Crystal; Symmetry; Case; Method; Result; expt.
NaMnSi2O6; C2/c; -; HSE06; average volume per atom 10.7 A^3/atom; volume 10.60 Å³/atom (diffraction)
TlAcO3; P21/m; neutral O vacancy, O-rich; r²SCAN; defect formation enthalpy ΔHf 1.76 eV; -